DFT results

HfAuAl in F-43m; v2-sregTM; computed energy gap 0.6 eV
InB₃PSb₃ in Pmm2; OFR2; E_f 0.2 eV atom⁻¹
Au₅Ta in P6̄2m; EAM (force field); volume per atom 17 Å³/atom
CuKTe in P6₃/mmc; PBEsol; computed energy gap 0.7 eV
Ni₂LaZnAs₂ in P3̄m1, with the lattice vectors of MgLaNi₂As₂; r2SCAN; room-temperature resistivity 88 μΩ·cm
HfCd₆O₈ in Fm3̄m; PBEsol; Poisson's ratio (Voigt–Reuss–Hill average) 0.344; vL (polycrystal) 4.805 km s⁻¹; vt (polycrystal) 2.342 km s⁻¹; ΘD (elastic) 327.8 K
MgZnGe2O6 in C2/c; LDA (remark: doubtful: it includes the strain energy of another functional's geometry); alloy formation enthalpy from the C2/c parent compounds MgGeO₃ and ZnGeO₃ -1.381 meV atom⁻¹
Sc3GaN in P63/mmc; r2SCAN+D3(BJ); volume per atom 17 Å³/atom
Pt₅CdP in P4/mmm, with the lattice vectors of MgPt₅P; HSEsol (remark: without LO-TO splitting); highest Γ-point phonon frequency 366 cm⁻¹
α-dilanthanum trisulfide; r2SCAN+SOC; volume per atom 25 Å³/atom; vs experimental value: volume 25.78 Å³/atom (diffraction)
TiSi₂S₆ in P3̄1m; r2SCAN; volume per atom 17 Å³/atom
alpha-stannous selenide, under uniaxial strain of -0.8% in the [100] direction; PBEsol0; computed energy gap 1.6 eV; vs experimental value: unstrained SnSe (orthorhombic GeS type, Pnma): band gap 0.9 eV
HfTe₂ (hafnium(IV) telluride) in P6₃mc; rVV10; density of states N(E) averaged over approximately EF ± 0.2 eV 0.278 states/eV per atom
InAl₂Co₄Mn in Pmmm; PBEsol; lowest optical phonon frequency at Γ (imaginary shown as negative) 87.91 cm⁻¹
wurtzite boron monophosphide, +1.5% biaxial strain parallel to (101̄0); PET-OMAD-S+D3(BJ) (machine-learned potential); strain energy per atom 6.635 meV atom⁻¹; mean in-plane stress σ∥ (positive = tensile) 6.058 GPa
BaNi2Al2 in C2/m, on the lattice of BaNi2Ga2; r2SCAN; density of states N(E) averaged over approximately EF ± 0.2 eV 0.615 states/eV per atom; directionally averaged bare plasma frequency 3.316 eV; directionally averaged resistivity–mean free path product 19.22 10⁻¹⁶ Ω m²
ordered Sn₁.₅GeSi₀.₅N₄ in R3m; HSE06; lowest optical phonon frequency at Γ (imaginary shown as negative) 97.31 cm⁻¹
MnY₂Mg₃ in P4/mmm; r2SCAN (remark: doubtful: it relaxed to a cell whose proportions differ from the given one's by over 8%; without LO-TO splitting); highest Γ-point phonon frequency 245 cm⁻¹
PbAg2SiSTe3 in Cm; PBEsol; E_f -0.2 eV atom⁻¹
Mn₂LaSbAs in Cmcm; PBEsol; cell length a 5.622 Å; unit-cell parameter b 12.39 Å; c lattice constant 5.552 Å; density ρ 7.652 g cm⁻³; average distance from each atom to its closest neighbor 2.586 Å
PbZn₂SrTeSe₃ in Pm; r2SCAN; E_f -1.0 eV atom⁻¹
Rh₄YP₃ in P4/mmm, with the lattice vectors of CaRh₄P₃; HSE06; density of states N(E) averaged over approximately EF ± 0.2 eV 0.307 states/eV per atom
ScFrO₂ in I4̄2d; PBEsol; volume per atom 21 Å³/atom
ordered In₀.₂₅Ga₀.₇₅N in Cm; r2SCAN; volume per atom 12 Å³/atom
AlB₂ (aluminium diboride) in P6/mmm, under uniaxial strain of -0.5% in the [0001] direction; HISS; computed energy gap 0.0 eV
Ga₃PAsSb in Cm; evGW0@r2SCAN; computed energy gap 1.4 eV
AuCuLaMg in R3m; PET-MAD-S 1.6 (machine-learned potential); E_f -0.5 eV atom⁻¹
IO₂F (iodine dioxide fluoride) in Cc, +3% biaxial strain parallel to (010); PET-OMat-S+D3(BJ) (machine-learned potential) (remark: without LO-TO splitting); highest Γ-point phonon frequency 855 cm⁻¹
Au2Zn in Cmc21; PBEsol; volume per atom 16 Å³/atom
ZnHg₂SSe₂ in P3m1; r2SCAN (remark: without LO-TO splitting); highest Γ-point phonon frequency 314 cm⁻¹
AlMo in P4/nmm; LDA; density of states N(E) averaged over approximately EF ± 0.2 eV 0.498 states/eV per atom; Fermi velocity averaged over the Fermi surface 4.510 10⁵ m/s
R-diniobium pentoxide, +5.4% shear, axes [010] and [001]; r2SCAN (remark: doubtful: two programs disagree under PBEsol); average distance from each atom to its closest neighbor 1.852 Å; shortest bond length from O to its first coordination sphere 1.774 Å